GGA-PBEsol gives Fe1 V1 (Pm3̄m) a bulk modulus B0 of 236 GPa. When it is measured, the bulk modulus is 176 GPa (ultrasonic pulse-echo). SevenNet-0 (machine-learned potential) gives Ba1 Bi2 Mn1 Nb1 (I4̄m2) a bulk modulus B0 of 48 GPa. PET-OMat-S (machine-learned potential) gives ordered MgS₀.₅Te₀.₅ (R3m) a bulk modulus B0 of 42 GPa. GGA-PBE gives B1 P1 (R3̄m) a bulk modulus B0 of 159 GPa. In the lab, B1 P1 (cubic zinc-blende, F-43m) shows a bulk modulus of 179 GPa (single crystal, 300 K, single-crystal synchrotron XRD in diamond anvil cell). SevenNet-0 (machine-learned potential) gives Ba2 O6 Pb1 Ti1 (P4mm) a bulk modulus B0 of 99 GPa. GGA-PBE predicts that Pt (Fm3̄m) has a bulk modulus B0 of 250 GPa. When it is measured, the bulk modulus is 278.3 GPa (300 K). EAM (force field) predicts that Co1 Fe1 Pd2 (P2/m) has a bulk modulus B0 of 185 GPa. GGA-PBE predicts that fcc Ni has a bulk modulus B0 of 199 GPa. When it is measured, the bulk modulus is 190 GPa (polycrystal, 300 K). PET-OMat-S (machine-learned potential) predicts that Br3 Y1 (Pm3̄m) has a bulk modulus B0 of 29 GPa. GGA-PBE gives Mg1 Se1 Sr1 Te1 (R3m) a bulk modulus B0 of 43 GPa. PET-OMAD-S (machine-learned potential) gives HfZrIn (Ima2) a bulk modulus B0 of 103 GPa. PET-OMAD-S (machine-learned potential) predicts that Sc5InN6 (P-3m1) has a bulk modulus B0 of 196 GPa. PET-OMat-S (machine-learned potential) predicts that Fe4 Lu1 O8 Sc1 (C2/m) (remark: not the ground state) has a bulk modulus B0 of 142 GPa. MACE-MPA-0 (machine-learned potential) predicts that ordered Ta₀.₂₅Nb₀.₇₅P (Imm2) has a bulk modulus B0 of 194 GPa. SevenNet-l3i5 (machine-learned potential) predicts that La1 Li1 O6 Ta2 (P4/mmm) has a bulk modulus B0 of 188 GPa. Stillinger-Weber (force field) predicts that Hg4 S1 Se2 Te1 (Cm) has a bulk modulus B0 of 52 GPa.